Q: What does DFT-r2SCAN give for Cd₃In₂Al [Cmmm, #65] (under biaxial strain of -2.4% in the (001) plane)?
A: The mean atomic volume is 22.7 Å³/atom.

Task: estimate the DFT-HSE06 result for TiFeSi₂ [Fm3̄m, #225] (constrained to the MnFeSi₂ lattice).
Answer: density of states within about 0.2 eV of the Fermi energy 0.305 states/eV per atom, spin polarization near the Fermi level 32.82 % and largest on-site spin moment 1.244 μ_B

Task: estimate the DFT-r2SCAN result for Li₃MgCr₂Pd₁₈ [I4mm, #107] (remark: not the ground state).
Answer: mass per unit volume 9.786 g/cm^3, mean NN distance 2.727 angstrom, lattice parameter a 5.492 angstrom, lattice parameter c 23.23 angstrom and ⟨dNN⟩ (Cr site, 12-fold coordination) 2.744 angstrom

Task: estimate the r2SCAN+D3(BJ) result for C₂H₈IN [C2/m, #12].
Answer: mean atomic volume 11.2 Å³/atom

Task: estimate the HSE12s result for C₄N₅S₃ [P1̄, #2] (at p = 1 GPa).
Answer: calculated band gap 0.00 eV

Task: estimate the r2SCAN+rVV10 result for ε-titanium monoxide.
Answer: density of states within about 0.2 eV of the Fermi energy 0.109 states/eV per atom

Q: What does r2SCAN+D3(BJ) give for C₄H₄Cl₂HgN₂ [C2/c, #15]?
A: The compression modulus is 17 GPa.

Task: estimate the DFT-PBEsol result for CoPt₂Ni₅ [I4/mmm, #139].
Answer: net magnetization 0.69 μB per atom

Task: estimate the DFT-r2SCAN result for Ag₂Cu₃CoSn₂ [Pm, #6] (at p = 4 GPa).
Answer: lattice parameter a 4.615 angstrom, unit-cell edge length b 4.386 angstrom, lattice parameter c 5.876 angstrom, mass per unit volume 9.811 g/cm^3, mean NN distance 2.625 angstrom and minimum first-shell coordination distance d_min of Ag 2.628 angstrom

Task: estimate the HSE06+D3 result for Si₂H₂Cl₄ [P2₁/c, #14].
Answer: calculated minimum direct energy gap 5.863 eV

Q: What does DFT (LDA) give for Ti₂TaMoC₃ [P1̄, #2] (P1̄-ordered, unlike-pair fraction 60%) (remark: doubtful: it includes the strain energy of another functional's geometry)?
A: The energy relative to the P1̄ ordering with 80% unlike pairs is -3.962 meV atom⁻¹.

Q: What does WC give for Pt₅GeP [P4/mmm, #123]?
A: The density of states within about 0.2 eV of the Fermi energy is 0.454 states/eV per atom.

Q: What does BLYP give for Pb₂CdSTe₂ [I4/mmm, #139]?
A: The calculated band gap is 0.00 eV.

Q: What does DFT-PBEsol give for MgS [R3m]?
A: The mean atomic volume is 22.6 Å³/atom.
Experimentally, MgS (Fm-3m) has a volume of 17.61 Å³/atom (diffraction).

Task: estimate the DFT-PBEsol result for CeRuBiO [P4/nmm, #129].
Answer: net magnetization 0.21 μB per atom

Task: estimate the DFT-HSE06 result for Sc₄P₂SbAsO₁₆ [Immm, #71] (-1.2% axial strain in the [010] direction).
Answer: calculated minimum direct energy gap 2.705 eV and median energy of optical transitions 10.80 eV

Q: What does r2SCAN+D3(BJ) give for ordered In₀.₅Ga₀.₅S₀.₂₅Se₀.₇₅ [Pm, #6]?
A: The hole effective mass mh* harmonically averaged over directions is 0.309 m_e.

Q: What does DFT-PBEsol give for W₂RuCo₃ [R3̄m, #166]?
A: The E_form is 0.06 eV atom⁻¹.

Task: estimate the DFT-PBEsol result for K4Zn4As2BiSb [I4mm] (remark: without LO-TO splitting).
Answer: highest phonon wavenumber at q = 0 (without LO–TO splitting) 192 cm^-1

Q: What does DFT-HSE06 give for Sr2RuFeO6 [C2/m] (remark: doubtful)?
A: The calculated band gap is 0.99 eV.

Task: estimate the SOGGA result for TiCuAg3Al [Amm2].
Answer: density of states within about 0.2 eV of the Fermi energy 0.357 states/eV per atom

Q: What does DFT-HSE06 give for BaSbH [P1, #1] (under biaxial strain of +1.5% in the (010) plane)?
A: The calculated minimum direct energy gap is 1.022 eV.

Task: estimate the TM result for Hf₂VRu [P4/mmm, #123] (remark: not the ground state).
Answer: density of states within about 0.2 eV of the Fermi energy 0.986 states/eV per atom, avg. Fermi velocity vF 2.696 10⁵ m/s, spin polarization near the Fermi level -25.58 % and largest on-site spin moment 1.593 μ_B

Q: What does PET-OMat-S (machine-learned potential) give for AuSi₄Sb₂ [C2/m, #12] (remark: without LO-TO splitting)?
A: The highest phonon wavenumber at q = 0 (without LO–TO splitting) is 442 cm^-1.